r²SCAN predicts that the (110) surface of KHoP4O12 (C2/c) (ending in O over Ho, from the bulk band edges) (remark: 4f levels left out) has an ionization energy of 7.37 eV.
r²SCAN gives the (110) surface of CdSiP2 (I-42d) (ending in P over CdSi, from the bulk band edges) an ionization energy of 5.56 eV.
HSE06 gives the (100) face of double perovskite Ba2CaIrO6 (top layer CaIrO4, then O, from the bulk band edges) an ionization energy of 5.63 eV.
r²SCAN gives the (001) face of Ba3CaO9Sb2 (C2/c) (top layer a half layer of BaO, then O and Sb, from the bulk band edges) an ionization energy of 6.19 eV.
r²SCAN gives the (111) face of O5Ti2Y (Pmmn) (top layer O, then O, O and TiO, from the bulk band edges) an ionization energy of 3.12 eV.
r²SCAN predicts that the (010) face of La2O4Zn (C2/m) (top layer La2O4Zn, then La2O4Zn, from the bulk band edges) has an ionization energy of 4.58 eV.
r²SCAN+rVV10 gives the (10-11) face of As3Ba5 (P6_3/mcm) (top layer BaAs, then Ba, from the bulk band edges) an ionization energy of 2.76 eV.
HSE06 gives the (10-10) face of CoF6MgZn (P-31c) (top layer ZnCoF4, then Mg2F4, from the bulk band edges) an ionization energy of 6.94 eV.
HSE06 gives the (110) face of B3 BeSe (top layer BeSe, then BeSe, from the bulk band edges) an ionization energy of 6.47 eV.
r²SCAN predicts that the (001) face of CrP4 (C2/c) (top layer 2 P, then Cr, from the bulk band edges) has an ionization energy of 4.88 eV.
HSE06 gives the (11-20) face of ordered Mg0.8Cd0.2Te (P3m1) (top layer Mg4CdTe5, then Mg4CdTe5, from the bulk band edges) an ionization energy of 5.98 eV.
r²SCAN predicts that the (010) face of LaO3Pt (Pbcm) (top layer LaO2, then Pt, from the bulk band edges) has an ionization energy of 4.94 eV.
r²SCAN+rVV10 gives the (100) face of GeTe2 (I-42d) (top layer a half layer of Ge, then 2 Te, from the bulk band edges) an ionization energy of 4.93 eV.
r²SCAN predicts that the (010) face of wurtz-kesterite Ag2FeS4Si (top layer S, then AgFeS, from the bulk band edges) has an ionization energy of 5.51 eV.
r²SCAN gives the (100) face of ordered AlSb0.125As0.875 (F-43m) (top layer a half layer of Al, then 4 As, from the bulk band edges) an ionization energy of 5.53 eV.
HSE06 predicts that the (001) face of B6LiSi (Cmce) (top layer LiB2, then B, from the bulk band edges) has an ionization energy of 5.74 eV.
HSE06 predicts that the (110) face of Ba2Bi2Zn (Ibam) (top layer Ba, then Bi, from the bulk band edges) has an ionization energy of 2.61 eV.
r²SCAN+U gives the (100) face of InMoO4 (P2_1/c) (top layer O, then Mo, from the bulk band edges) an ionization energy of 7.82 eV.
r²SCAN predicts that the (110) face of Ba5Ir2O10 (C222_1) (top layer a half layer of Ba4O2, then O, from the bulk band edges) has an ionization energy of 2.87 eV.
HSE06 predicts that the (10-1) surface of KBiP2S6 (P21) (ending in S over 2 S, from the bulk band edges) has an ionization energy of 6.54 eV.
HSE06 gives the (100) surface of orthorhombic Sb2Se3 (Pnma) (ending in Se over Sb, from the bulk band edges) an ionization energy of 5.19 eV. Measurements on it find an ionisation energy of 5.13 eV (orthorhombic, Pbnm setting, (100) face, XPS valence band edge and secondary electron cut-off).
r²SCAN+rVV10 predicts that the (10-11) face of CaCl2·6H2O (P321) (top layer H, then HO (out of HO2), H, H, O and H, from the bulk band edges) has an ionization energy of 6.87 eV.
r²SCAN+rVV10 predicts that the (110) face of As2GeK2 (Ibam) (top layer K, then As, from the bulk band edges) has an ionization energy of 2.26 eV.
HSE06 predicts that the (110) face of Ag3F7Pd (Cm) (top layer F, then Ag, F and F, from the bulk band edges) has an ionization energy of 7.27 eV.